DFT results

We ran BLYP on BaMnO$_{3}$ (P6$_{3}$mc) and found that its spin moment of Mn is 2.25 μB. When BaMnO3 (P63/mmc) is measured, the ordered moment is 1.31 μB (for Mn, 1.7 K, neutron powder diffraction). When perovskite KZnF$_{3}$ (Pm$\bar{3}$m) is calculated with rVV10, the elastic constant C33 is 133 GPa, the elastic constant C44 is 31.9 GPa and the elastic constant C66 is 31.9 GPa. Experiment gives it a C44 of 38.1 GPa. When LaIr$_{3}$ (R$\bar{3}$m) is calculated with HSEsol, the volume is 18 Å³/atom. We ran r2SCAN+D4 on perovskite SmScO$_{3}$ and found that its elastic constant C33 is 301 GPa, its elastic constant C44 is 89.7 GPa and its elastic constant C66 is 110 GPa. When bcc Fe (Im-3m) is calculated with rev-vdW-DF2, the bulk modulus is 210 GPa. As measured, Fe (Im-3m) has a bulk modulus of 168.3 GPa (bcc). When NaCl-type KBr is calculated with RPBE, the longitudinal speed of sound is 2.83 km/s, the transverse speed of sound is 1.64 km/s and the Debye temperature is 155 K. Experimentally, it has a longitudinal speed of sound of 3.032 km/s (NaCl structure, polycrystal, derived from elastic constants and density, VRH average), a transverse speed of sound of 1.7 km/s (at 298 K) and a Debye temperature of 177 K (calorimetric, low-temperature limit). When Na2O (Fm-3m) is calculated with B3LYP, the lattice constant a is 5.532 Å. In the lab, it shows a = 5.561 Å (antifluorite). We ran r2SCAN0 on NaCrSi$_{2}$O$_{6}$ (C2/c) and found that its lattice constant a is 9.536 Å, its lattice constant b is 8.667 Å, its lattice constant c is 5.255 Å and its cell angle β is 107.79 degrees. In the lab, it shows a = 9.579, b = 8.722, c = 5.267 Å (single crystal, 297 K, single-crystal X-ray diffraction, on the paper's own axes). When α-TeO2 (P41212) is calculated with PBEsol, the lattice constant a is 4.837 Å and the lattice constant c is 7.470 Å. Experiment gives it a = 4.8 Å (tetragonal). We ran r2SCAN+rVV10 on LuCd$_{4}$O(BO$_{3}$)$_{3}$ (Cm) and found that its cohesive energy is 5.46 eV per atom. We ran B3LYP on hexagonal Laves phase HfAl$_{2}$ and found that its energy of formation is -0.5 eV/atom. When Ce$_{3}$Pd$_{3}$Bi$_{4}$ (I$\bar{4}$3d) is calculated with r2SCAN+rVV10, the cohesive energy is 4.54 eV per atom. When Ba$_{3}$Bi$_{2}$TeO$_{9}$ (P$\bar{3}$c1) (at the r2SCAN geometry) is calculated with DD-RSH-CAM with spin-orbit coupling, the calculated band gap is 2.9 eV. When KGaSnSe$_{4}$ (I222) is calculated with SCAN, the calculated band gap is 2.0 eV. In experiments on KGaSnSe4 (γ, cubic, Pa-3), the band gap is 2.1 eV. When antifluorite Mg2Ge (Fm-3m) is calculated with RPBE, the elastic constant C33 is 103 GPa, the elastic constant C44 is 39.6 GPa and the elastic constant C66 is 39.6 GPa. In the lab, Mg2Ge (Fm-3m) shows a C44 of 46.5 GPa (sound velocities). We ran BLYP on fcc Ir (Fm-3m) and found that its volume is 15 Å³/atom. Measurements on it find a volume of 14.15 Å³/atom (diffraction). When wakefieldite (YVO$_{4}$) is calculated with PBE, the volume is 14 Å³/atom. In experiments on it, the volume is 13.28 Å³/atom (diffraction). When Cu2CoSnS4 (I-42m) is calculated with vdW-DF3-opt2 (remark: in its own antiferromagnetic order), the net moment is 0.0 μB/atom. When BIBO (BiB$_{3}$O$_{6}$) is calculated with r2SCAN0, Reuss's bound, as under hydrostatic pressure, the bulk modulus is 32 GPa. As measured, it has a bulk modulus of 38 GPa (high-pressure powder XRD). We ran HSE06+D3 on CsYHgSe$_{3}$ (Cmcm) and found that its calculated least direct gap is 2.41 eV. Measurements on CsYHgSe3 (Cmcm) find a band gap of 2.54 eV (orthorhombic, single crystal, (001) face, measured on (001) crystal face). When thiospinel CuV$_{2}$S$_{4}$ is calculated with r2SCAN+D3, the volume is 17 Å³/atom. We ran PBE0 on Tl$_{6}$SeI$_{4}$ (P4/mnc) and found that its calculated least direct gap is 2.86 eV. Measurements on it find an optical gap of 1.86 eV (at an unstated temperature). We ran PBEsol, harmonic, on the crystal relaxed again in that on Ba2CuTeO6 (C2/m) and found that its highest phonon at Γ with LO-TO splitting is 654 cm⁻¹. When scheelite-type BaMoO4 (I41/a) is calculated with r2SCAN, the volume is 17 Å³/atom. In the lab, it shows a volume of 16.67 Å³/atom (298 K, diffraction). When YSi$_{2}$ (P6/mmm) is calculated with SCAN, the volume is 19 Å³/atom. When it is measured, the volume is 17.71 Å³/atom (diffraction). When monoclinic W$_{18}$O$_{49}$ is calculated with PBE, the volume is 14 Å³/atom. Experiment gives it a volume of 13.16 Å³/atom (diffraction). When SrCu2O2 (I41/amd) is calculated with r2SCAN0, the lattice constant a is 5.435 Å and the lattice constant c is 9.801 Å. Experiment gives it a = 5.48, c = 9.82 Å. When B19 TiPd (Pmma) is calculated with vdW-DF3-opt2, the volume is 15 Å³/atom. As measured, TiPd (Pm-3m) has a volume of 16.08 Å³/atom (diffraction). We ran r2SCAN+rVV10 on La$_{4}$Cu$_{6}$MnS$_{10}$ (P$\bar{1}$) and found that its lattice constant a is 6.548 Å, its lattice constant b is 7.283 Å, its lattice constant c is 8.787 Å, its cell angle α is 83.53 degrees, its cell angle β is 74.29 degrees and its cell angle γ is 89.92 degrees. We ran RPBE on monazite LaPO$_{4}$ (remark: of the electrons alone, at long wavelengths) and found that its refractive index is 1.87 and its birefringence is 0.0838. Experiment gives it a refractive index of 1.787 (monazite, at 589 nm, middle principal value). When cuprostibite (Cu$_{2}$Sb) is calculated with AM05, the lattice constant a is 3.949 Å and the lattice constant c is 6.062 Å. In experiments on it, a = 4.001, c = 6.104 Å (C38 (Cu2Sb type)). When hexagonal YMnO$_{3}$ (P6$_{3}$cm) is calculated with RPBE, the spin moment of Mn is 3.11 μB. As measured, it has an ordered moment of 2.9 μB (hexagonal, for Mn, 30 K, neutron powder diffraction).